r2SCAN predicts that Zr6CO [P-31c] has an atomic volume of 19 Å³ per atom. r2SCAN predicts that Zr2TiNi3PdAs4 [Pm] has an atomic volume of 16 Å³ per atom. r2SCAN gives ScP2O7 [P2_1] an atomic volume of 15 Å³ per atom. r2SCAN gives Ti5Fe7 [P-3m1] an atomic volume of 14 Å³ per atom. r2SCAN+rVV10 predicts that C16H16N2O10Zn [P1] has an atomic volume of 9 Å³ per atom. When it is measured, the volume is 9.56 Å³/atom (293 K, diffraction). r2SCAN gives NbRu2Pt [P4/mmm] an atomic volume of 15 Å³ per atom. r2SCAN+U predicts that CsMn3O6 [C2] has an atomic volume of 16 Å³ per atom. r2SCAN+U gives Pu2O5 [C2/c] an atomic volume of 16 Å³ per atom. r2SCAN predicts that V4MoCr3 [Pmmm] has an atomic volume of 13 Å³ per atom. r2SCAN+rVV10 gives TlCaBrCl2 [Cmcm] an atomic volume of 29 Å³ per atom. r2SCAN+U gives Pu(HF2)F2 [Cmcm] an atomic volume of 14 Å³ per atom. r2SCAN+rVV10 gives C12H12ClNO3 [P-1] an atomic volume of 10 Å³ per atom.